DFT results

According to r2SCAN, double perovskite Cs2TlAgBr6 has a ΔE_f of -1.2 eV atom⁻¹.
According to r2SCAN, rutile MgF2 has a ΔE_f of -3.8 eV atom⁻¹. Experimentally, MgF2 (P42/mnm) has a formation enthalpy of -1123.4 kJ/mol (298 K).
At the RPBE level, cubic Fe2GeO4 (space group Fd-3m) shows a ΔE_f of -1.1 eV atom⁻¹.
At the vdW-DF-cx level, cubic Y2O3 (space group Ia-3) shows a ΔE_f of -3.7 eV atom⁻¹. Experiment gives Y2O3 (Ia-3) a formation enthalpy of -1906.7 kJ/mol.
At the BLYP level, B1 RbI shows a ΔE_f of -1.6 eV atom⁻¹. When it is measured, the formation enthalpy is -330 kJ/mol (298 K, thermochemical table).
According to PBEsol, cubic CeRh3 (space group Pm-3m) has a ΔE_f of -0.6 eV atom⁻¹.
At the revPBE+D3 level, BeAlSiO4(OH) (space group P21/c) shows a ΔE_f of -2.5 eV atom⁻¹. As measured, it has a formation enthalpy of -2533 kJ/mol (euclase, 298 K).
At the PBE level, palmierite-type Ba3V2O8 shows a ΔE_f of -2.9 eV atom⁻¹.
According to HSE06+D3, calciotantite (CaTa4O11) has a ΔE_f of -3.0 eV atom⁻¹.
At the r2SCAN+D4 level, monoclinic Sr2CaWO6 shows a ΔE_f of -3.1 eV atom⁻¹.
At the r2SCAN level, rhombohedral perovskite PrAlO3 shows a ΔE_f of -3.6 eV atom⁻¹.
According to B3LYP, stolzite (PbWO4) has a ΔE_f of -2.1 eV atom⁻¹. In the lab, it shows a formation enthalpy of -1121 kJ/mol (298 K).
According to LAK, orthorhombic NaB15 (space group Imma) has a ΔE_f of -0.1 eV atom⁻¹.
According to HSE06, Nd2Zr2O7 (space group Fd-3m) has a ΔE_f of -3.6 eV atom⁻¹. As measured, it has a formation enthalpy of -4122 kJ/mol (298 K).
At the vdW-DF2 level, triclinic NbI5 (space group P-1) shows a ΔE_f of -0.5 eV atom⁻¹. In experiments on NbI5 (phase not stated), the formation enthalpy is -64.7 kcal/mol (298 K).
At the r2SCAN+D3 level, Cu3Mg(OH)6Cl2 (space group P-3m1) shows a ΔE_f of -1.2 eV atom⁻¹.